Computed values

With MACE-MPA-0 (machine-learned potential), we obtain for Ba substituting for K (14-fold site) in K5PdO2I (P4/mmm) (1 in 20) an energy of substitution of -0.6 eV.
Calculations on AlBSb2 (I-42d) with PET-OMat-S (machine-learned potential) yield a V/N of 25 Å^3/atom.
With r2SCAN, we obtain for a neutral phosphorus-on-aluminum antisite in trigonal AlBGa2P4 (P3m1, #156) (relative to the pure elements, supercell of 32 atoms) (remark: doubtful) a formation energy E_f of 2.9 eV.
With PBEsol, we obtain for the (110) surface of Rb2AgNiF6 (Fm-3m) (8.9 Å film) a total magnetic moment per atom of 0.1 μ_B/atom.
With PBEsol, we obtain for the (101) surface plane of tetragonal AsCoNdO (P4/nmm, #129) (film thickness 3.5 Å) a nearest-neighbor distance averaged over all atoms of 2.191 angstrom, a slab thickness between the outermost nuclei of 3.181 angstrom and a minimum interatomic distance of 2.156 angstrom.
With r²SCAN+D3(BJ)-ATM, we obtain for a neutral bromine-site vacancy (site 1 of 2) in tetragonal Br5Cs2FRe (I4mm, #107) (cell size N_atoms = 36) (remark: not the ground state) a net spin magnetic moment per cell of 13 μ_B and a maximum local spin moment of 2.255 μ_B.
With LDA, we obtain for a neutral zinc-site vacancy (site 3 of 5) in tetragonal AlCa2Zn7 (P-4m2, #115) (relative to the pure elements, supercell of 30 atoms) (remark: doubtful: it includes the strain energy of another functional's geometry) a formation energy E_f of 1.5 eV.
Calculations on the (110) surface plane of monoclinic Rb2Te5 (C2/m, #12) (film thickness 6.7 Å) with sX-LDA yield a computed electronic band gap of 1.4 eV.
Calculations on silver on the copper site in tetragonal CuGaHg2Te4 (I-42m, #121) (on 1 of 4 sublattice sites) with MS0 yield a computed electronic gap between occupied and empty levels of 0.000 eV.
Calculations on a neutral germanium-on-niobium antisite (next to 2 Ge and 12 Nb) in orthorhombic GeNb8 (Fmmm, #69) (Ge-rich limit, 36-atom supercell) with HSE06 (remark: doubtful: it includes the strain energy of another functional's geometry) yield a formation energy E_f of -1.3 eV.
With r2SCAN, we obtain for palladium on the platinum site (9-fold site) in hexagonal AlHfPt (P-62c, #190) (on 1 of 12 sublattice sites) an energy of substitution of 0.9 eV.
With r2SCAN, we obtain for As substituting for P (site 7 of 7) in In5Al3P7Sb (Pm) (1 in 14) an a-axis lattice constant of 7.150 angstrom, a cell parameter along the b axis of 4.129 angstrom, a length of lattice vector c of 13.65 angstrom, an average of the 4 shortest interatomic distances from the doping site of 2.581 angstrom and a ΔV_atom/V_atom of 0.636 %.
Calculations on a neutral copper-on-tellurium antisite in a sheet of Cl6Cu2Te (relative to the pure elements, supercell of 36 atoms) with GAM (remark: doubtful: it includes the strain energy of another functional's geometry) yield a formation energy E_f of 1.2 eV.
With PBEsol+DMFT, we obtain for tetragonal MgNNi (P42/mmc, #131) a highest long-lived on-site d-electron moment in the paramagnetic (PM) phase of 0.239 μ_B and a largest instantaneous d-shell magnetic moment of 1.049 μ_B.
With TASK, we obtain for oxygen on the fluorine site in trigonal CuF6Rh (P-31c, #163) (8.33% O doping) a net spin magnetic moment per cell of 5 μ_B and a maximum local spin moment of 0.900 μ_B.
Calculations on the (11-20) surface of ScAgTe2 (R3m) (4.2 Å film) with r2SCAN yield a computed electronic band gap of 1.8 eV.
Calculations on a (11-20) surface slab of CuGdO2 (~7 Å thick, indexed on the ordered crystal's axes, outermost Gd replaced by La) with r2SCAN yield an ionization potential of 3.3 eV.
Calculations on tetragonal GaI5Rb4 (I4, #79) with MS-PBEl yield an effective mass of electrons of 0.68 m0.
Calculations on the (110) surface plane of tetragonal Ni2PtRh (P4mm, #99) (film thickness 7.5 Å) with r2SCAN (remark: doubtful: it includes the strain energy of another functional's geometry) yield a specific surface energy of 2.3 J/m^2.
Calculations on the (110) surface plane of orthorhombic KSe3Tl (Cmc21, #36) (film thickness 18.0 Å) with HSE06 yield a computed electronic band gap of 1.4 eV.
With HSE06+D3, we obtain for a two-dimensional structure of monoclinic ordered Hf0.5Zr0.5Se1.5Te0.5 (C2/m, #12) (2L) a nearest-neighbor distance averaged over all atoms of 2.701 angstrom, a vertical height h between the lowest and highest atoms of 10.27 angstrom and a mean interlayer distance of 6.550 angstrom.
With SCAN+rVV10, we obtain for cubic Cu5La (F-43m, #216) a density of electronic states g(E) within roughly 0.4 eV on either side of the Fermi level of 0.457 states/eV per atom.
With rMS-RPBEl, we obtain for the (10-10) surface plane of hexagonal InNi2Y (P63/mmc, #194) (film thickness 11.3 Å) a density of electronic states g(E) within roughly 0.2 eV on either side of the Fermi level of 0.692 states/eV per atom.
Calculations on the (100) surface plane of tetragonal Pb3S3Se2Sn2 (I4mm, #107) (film thickness 8.4 Å) with PBEsol yield a specific surface energy of 0.3 J/m^2.
With LDA, we obtain for a sheet of W2S3Te (P2/m) (3 layers) an effective mass of electrons of 0.55 m0.
Calculations on Sn2CdPb2SeTe4 (Amm2) with vdW-DF (remark: doubtful: it includes the strain energy of another functional's geometry) yield a mixing enthalpy with respect to I4/mmm Sn2Pb3SeTe4 and I4/mmm Sn2Cd3SeTe4 of 1.939 meV/atom.
With r²SCAN+rVV10, we obtain for Cr substituting for Ti in TiS3 (P21/m) (1 in 8) a net spin magnetic moment per cell of 2 μ_B and a maximum local spin moment of 2.356 μ_B.
With r²SCAN+D3(BJ), we obtain for O substituting for N (next to 2 In and 4 Sc) in YSc2In3N6 (Pmmm) (1 in 12) a computed maximum gap around the Fermi energy of 0.556 eV and a computed electronic gap between occupied and empty levels of 0.000 eV.
Calculations on the (001) surface of wolframite-type MgMoO4 (P2/c) (9.8 Å film) with HISS yield a computed electronic band gap of 5.4 eV. When bulk MgMoO4 (C2/m) is measured, the band gap is 4.97 eV (single crystal, optical absorption edge).
Calculations on hexagonal ordered BaZnSi0.5Sn0.5 (P-6m2, #187) with PBEsol (remark: without LO-TO splitting) yield a top zone-centre optical mode of 230 cm⁻¹.
With r2SCAN, we obtain for monoclinic InScSe3Zn (P21/m, #11) a heat of formation of -1.1 eV/atom.
With rMS-RPBEl, we obtain for Ti4CoRu5Ir2Al4 (I4mm) (far pair) a density of electronic states g(E) within roughly 0.4 eV on either side of the Fermi level of 0.251 states/eV per atom.